Calculated properties

shandite-type Ni$_{3}$Tl$_{2}$S$_{2}$
functional: DFT (r2SCAN)
density: 8.93 g/cm³
energy above competing phases: 0 meV/atom
cohesive energy: 3.77 eV/atom
states at Fermi level: 0.55 per eV per atom

Ni$_{2}$Pd$_{2}$Be in I4/mmm
functional: DFT (r2SCAN)
formation energy: -0.23 eV per atom

CsTaF6 in F-43m
functional: hybrid DFT (HSE06)
calculated least direct gap: 8.81 eV

Ta$_{4}$Cu$_{3}$Al$_{3}$Si$_{2}$ in Amm2
functional: DFT (PBE)
calculated band gap: 0.00 eV

WRu$_{3}$Ga$_{2}$ in P$\bar{3}$m1
functional: DFT (r2SCAN)
ratio of the density of states at the Fermi level to its mean on the emptier side: 0.33
mean density of states on the emptier side: 0.45 per eV per atom

Tl2BaCl4 in P4/mmm
functional: r2SCAN+rVV10
density: 5.53 g/cm³
cohesive energy: 3.68 eV/atom

CaZn in Cmcm
functional: PBEsol, harmonic
lowest optical phonon at Γ (negative if imaginary) by PBEsol: 106 cm⁻¹
highest phonon at Γ without the LO shift by PBEsol: 187 cm⁻¹
lowest phonon among the waves that double the cell (negative if imaginary) by PBEsol: 54 cm⁻¹
most imaginary phonon (negative, or 0 if there is none) by PBEsol: 0 cm⁻¹
top of the phonon spectrum by PBEsol: 187 cm⁻¹
mean phonon frequency by PBEsol: 122 cm⁻¹

Ba3MnN3 in P63/m, double counting: fixed, kelvin: 600
functional: PBEsol+DMFT at 600 K with a fixed double counting
magnetic ions' share of the states at the poorer edge of the gap by DMFT, taken as 0 if there is no gap or a wide band sets it: 0.0 %

Fe$_{2}$Al$_{3}$Si in Fd$\bar{3}$m
functional: DFT (r2SCAN)
magnetic moment: 0.00 μB per atom

Ca3MnAsF5 in P4/nmm
functional: r2SCAN+U
calculated least direct gap: 1.51 eV

Sr$_{4}$HfRu$_{3}$O$_{12}$ in P2$_{1}$/c
functional: DFT (r2SCAN)
formation energy: -2.45 eV per atom

TlFe$_{5}$Te$_{8}$ in P2
functional: r2SCAN+rVV10
remark: the magnetic order is undecided
magnetic moment: 0.35 μB per atom

TlNbO3 in Fd-3m
functional: r2SCAN+rVV10
shear modulus: 82 GPa
Young's modulus: 207 GPa

Ba$_{2}$BiNbO$_{6}$ in I4/m
functional: hybrid DFT (HSE06)
calculated least direct gap: 3.28 eV
observed: Ba2BiNbO6 (double perovskite, R-3): smallest direct gap = 3.24 eV (film, UV-vis transmission and reflection)

Na$_{2}$FeTeO$_{6}$ in R3
functional: r2SCAN+U
volume: 11.9 Å³ per atom

Tl$_{3}$ScF$_{6}$ in P2$_{1}$/c
functional: DFT (r2SCAN)
density: 6.71 g/cm³
energy above competing phases: 0 meV/atom
cohesive energy: 4.42 eV/atom

LaHo$_{3}$S$_{6}$ in P2$_{1}$/m
functional: DFT (r2SCAN)
remark: 4f levels left out
calculated band gap: 1.37 eV

ordered Mg$_{0.5}$Zn$_{0.5}$TiO$_{3}$ in P$\bar{1}$
functional: DFT (r2SCAN)
remark: the crystal is unstable
energy given off on taking up solid Si: 2.51 eV per Si atom

Cs$_{4}$IrO$_{4}$ in C2/m
functional: r2SCAN+rVV10
largest atomic moment: 1.16 μB
magnetisation: 0.00 T
lead of parallel spins over the best other order: -6 meV per magnetic atom

Lu$_{2}$Cr$_{15}$Al$_{2}$ in R$\bar{3}$m
functional: DFT (PBE)
shear modulus: 57 GPa
Young's modulus: 155 GPa

TlBaI$_{3}$ in R$\bar{3}$
functional: HSEsol
calculated band gap: 3.99 eV

NaLa$_{2}$SbO$_{6}$ in R$\bar{3}$
functional: r2SCANh
calculated least direct gap: 6.15 eV
calculated band gap with spin-orbit coupling: 5.73 eV
density: 6.30 g/cm³
energy above competing phases: 31 meV/atom

Tl$_{3}$VO$_{4}$ (thallium(I) orthovanadate) in P2$_{1}$3
functional: hybrid DFT (HSE06)
calculated band gap: 3.58 eV

BaAgAs in P$\bar{6}$m2
functional: hybrid DFT (HSE06)
calculated least direct gap: 0.95 eV